compound; space group; case; theory; result; experiment
Hg3Co3B4O12; R3; -; r2SCAN meta-GGA; magnetization M 0.1 μB per atom; -
Zn2SSe; Pmn21; +1.6% biaxial strain in the (010) plane; GGA-PBEsol; "lowest optical phonon frequency at Γ (imaginary shown as negative) 57.71 cm^-1; mean high-frequency relative permittivity 6.670; zero-frequency electronic refractive index (directional average) 2.583"; -
SrCaScReO6; F-43m; -; GGA-PBE; magnetization M 0.1 μB per atom; -
rock-salt ZnS; Fm-3m; -; r2SCAN meta-GGA; V/N 16 A^3/atom; ZnS (10-layer polytype, P63mc): volume = 19.76 Å³/atom (diffraction)